First-principles data

Calculations on Ba2Cu2Ga (space group P-3m1) with DFT-r2SCAN yield a volume of 31.1 Å³ per atom.
Calculations on Tl2ZnSe2 (space group P-4m2) with r2SCAN+rVV10, averaged at 300 K yield a mean hole mass of 0.36 mₑ.
Calculations on IrAlSi (space group F-43m) with DFT-PBEsol yield a shear modulus of 29 GPa and a Young's modulus of 83 GPa.
With r2SCAN+rVV10, we obtain for BaSe3 (space group P-421m) a density of 5.52 g/cm³, an energy above competing phases of -43 meV/atom and a cohesive energy of 3.85 eV/atom. Experimentally, it has a density of 5.52 g/cm³ (BaS3 type, X-ray powder diffraction).
With DFT-r2SCAN, we obtain for delafossite LaCuO2 (space group R-3m) a theoretical least direct gap of 2.75 eV.
Calculations on LiPaP2 (space group P2_1/c) with HSE06 with spin-orbit coupling yield an excess of the least direct gap over the band gap by HSE06 with spin-orbit coupling of 0.33 eV and a narrowing of HSE06's band gap by spin-orbit coupling of 0.03 eV.
Calculations on LiSb(CO3)2 (space group R-3) with DFT-r2SCAN yield an energy of formation of -1.52 eV per atom.
Calculations on CaMg2N2 (space group P-3m1) (temperature: 300, carriers: holes, doping: 19) with derived from HSE06 and from r2SCAN's bands with HSE06's correction to the gap (with spin-orbit coupling) yield a theoretical band gap with spin-orbit coupling of 3.28 eV. In the lab, it shows a band gap of 3.25 eV (powder, optical reflectance).
With r2SCAN+rVV10, we obtain for Na2Sb2B2O7 (space group P-3m1) an energy of formation of -2.03 eV per atom.
Calculations on Na2Sb(AsF6)F6 (space group R-3) with a symmetry test for piezoelectricity yield a largest harvesting figure e31,f²/ε of 0.0 GPa, a hydrostatic piezoelectric coefficient of 0.0 pC/N, a largest piezoelectric shear coefficient of 0.0 pC/N and a largest coupling of a shear thickness vibration of 0.0 %.
Calculations on NaP5 (space group P21/m) with r2SCAN+rVV10 yield a volume of 21.5 Å³ per atom.
Calculations on lutetium orthophosphate (LuPO4) (space group I4_1/a) with DFT-r2SCAN (remark: without LO-TO splitting) yield a top optical phonon of 1007 cm⁻¹. Experiment gives LuPO4 (I41/amd) a highest zone-centre phonon of 1069 cm⁻¹ (single crystal, polarized micro-Raman at room temperature).
Calculations on Ge3Te2I2 (space group R-3m) with r2SCAN+rVV10 yield a mean electron mass of 0.59 electron masses.
With DFT-r2SCAN, we obtain for Li4Mg2Pd3Si3 (space group P3m1) a least plasma energy over polarisations of 5.69 eV, a share of sunlight that a flat surface absorbs of 27 %, a plasmonic quality −ε1/ε2 at 633 nm of 3.91, a reflectance at 633 nm of 85 % and a transmittance of daylight through a film 10 nm thick of 83 %.
With r2SCAN+rVV10, we obtain for CsHf2Se3F3 (space group P-3) a density of 6.13 g/cm³, an energy above competing phases of 58 meV/atom and a cohesive energy of 5.37 eV/atom.
Calculations on Ca3AlN3 (space group P2_1/c) with DFT-r2SCAN yield a net moment of 0.00 μB per atom.